Calculated properties

## cubic Br3InY3 (Pm-3m)
r2SCAN+rVV10 results
ΔEf: -1.38 eV per atom

## tetragonal MoNb4Sn2Ti (P-4m2)
anisotropic Eliashberg theory in PBEsol results
critical temperature within the anisotropic Migdal–Eliashberg formalism: 19.9 K

## orthorhombic Ag2GeS4Sr (I222)
r2SCAN, averaged at 300 K results
mean hole effective mass mh*: 0.46 m₀

## rhombohedral O2RbTl (R-3m), temperature: 300
self-consistent phonons (a learned potential corrected by PBEsol, on DFT's structure as the potential relaxed it when warm) results
static frequency of the softest superlattice mode at 300 K from SCPH using an interatomic potential corrected to PBEsol: 38 cm^-1
static frequency of the softest cell-doubling phonon at 300 K (SCPH, PBEsol-corrected potential): 38 cm^-1
static frequency of the lowest zone-centre optic mode at 300 K from SCPH using a potential corrected to PBEsol: 68 cm^-1
lowest static ω_opt(Γ) if that mode is polar (SCPH, 300 K, PBEsol-corrected potential): 68 cm^-1
lattice anharmonicity σ from SCPH at 300 K, structure optimised using a machine-learned force field with a PBEsol correction: 0.29
V_atom (300 K, SCPH, PBEsol-corrected machine-learned force field): 16.88 Å³ per atom

## orthorhombic AgCuH2Pd2 (Cmmm)
isotropic Eliashberg theory in PBEsol results
superconducting transition temperature from isotropic Eliashberg theory: 0.1 K

## rhombohedral yttrium oxide chloride
r2SCAN+rVV10 results
crystallographic density Dx: 4.05 g/cm3
decomposition energy (negative if stable): -107 meV/atom
cohesive energy Ec: 6.34 eV per atom

## IrIn3 (Pnma)
DFT (r2SCAN) results
computed bandgap energy: 0.00 eV
experiment: IrIn3 (P42/mnm): band gap 0 eV (metallic, no gap)

## tetragonal rubidium dibromoiodate (RbIBr2) (I4/mcm)
DD-r2SCANH with spin-orbit coupling results
excess of the smallest direct bandgap over the fundamental bandgap at the DD-r2SCANH level: 0.03 eV

## hexagonal AlGaSr (P63/mmc)
DFT (r2SCAN) results
planar-surface αs: 52 %
plasmonic figure of merit −ε′/ε″ at 300 nm: 0.31
reflectivity at 300 nm: 53 %
visible light transmittance of a film 10 nm thick: 47 %
reflectivity difference ΔR between polarisations at λ = 300 nm: 16 points
ratio of the two largest principal plasma energies (smaller/larger): 1

## tetragonal InPd2Rh2Tb3 (P4/mmm)
a learned potential, quasi-harmonic to first order, on a structure that the potential relaxed and DFT didn't results
αL (directional avg., 300 K, ML potential): 11.7 ppm/K
mean linear thermal expansion coefficient from 300 to 1000 K predicted by a machine-learning potential: 11.9 ppm/K
average Grüneisen parameter at 300 K from a machine-learning potential: 1.89
thermal pressure coefficient αK_T at 300 K (MLIP): 3.94 MPa/K
MLIP-predicted coefficient of thermal expansion αa at 300 K: 11.4 ppm/K
linear thermal expansivity parallel to b at T = 300 K (machine-learned force field): 11.4 ppm/K

## VNi3 (P63/mmc)
DFT (r2SCAN) results
ΔEf: -0.20 eV per atom

## trigonal CuScSe2 (P3m1)
DFT (r2SCAN) results
magnetic moment per atom: 0.00 μB/atom

## orthorhombic AlMgZn (Amm2)
DFT (r2SCAN) results
planar-surface αs: 18 %
plasmonic figure of merit −ε′/ε″ at 300 nm: 2.80
reflectivity at 300 nm: 83 %
visible light transmittance of a film 10 nm thick: 11 %
reflectivity difference ΔR between polarisations at λ = 300 nm: 3 points
ratio of the two largest principal plasma energies (smaller/larger): 1

## cubic niobium(IV) telluride (NbTe2) (Fd-3m)
r2SCAN+rVV10 results
ΔEf: -0.43 eV per atom

## SmVO4 (I41/amd), temperature: 300
DFT (r2SCAN) results
lattice contribution to the c-axis thermal conductivity at 300 K from Boltzmann transport theory at the r2SCAN level: 10.41 W/m·K

## CaPbTi2O6 (Pmn21)
r2SCAN+rVV10 results
computed bandgap energy: 2.01 eV

## orthorhombic SnTe4Zr (Cmc21)
r2SCAN+rVV10 results
crystallographic density Dx: 6.23 g/cm3
decomposition energy (negative if stable): 5 meV/atom
cohesive energy Ec: 3.89 eV per atom

## RhBi2 (C2/m)
r2SCAN+rVV10 results
crystallographic density Dx: 10.55 g/cm3
decomposition energy (negative if stable): 356 meV/atom
cohesive energy Ec: 3.48 eV per atom
DOS at EF: 0.67 per eV per atom
experiment: RhBi2 (α, P21/c): density 11.94 g/cm³ (X-ray)

## rhombohedral AuGeP (R3m)
optB86b-vdW results
ΔEf: -0.07 eV per atom

## Mg2CrB6 (P6/mmm)
DFT (r2SCAN) results
hyperbolic window width ΔE: 0.00 eV
chroma: 1
CIE L*: 72
CIE a*: 1
b* (yellowness/blueness): 1
minimum plasma energy over polarizations: 1.68 eV

## monoclinic Cu2Li3O6Sb (C2/c)
DFT (r2SCAN) results
crystallographic density Dx: 5.07 g/cm3
decomposition energy (negative if stable): 35 meV/atom
cohesive energy Ec: 4.23 eV per atom

## triclinic Mo3Si3Ti2 (P1)
r2SCAN+rVV10 results
volume per atom: 14.3 Å³ per atom

## monoclinic ordered K0.25Na1.75BeI4 (Pm), gap: HSE06, wavelength: 589, thickness: 500
r2SCAN+rVV10 results
computed EP at the smallest direct gap: 0.02 eV

## hexagonal CdPbYb (P-62m)
DFT (r2SCAN) results
volume per atom: 27.1 Å³ per atom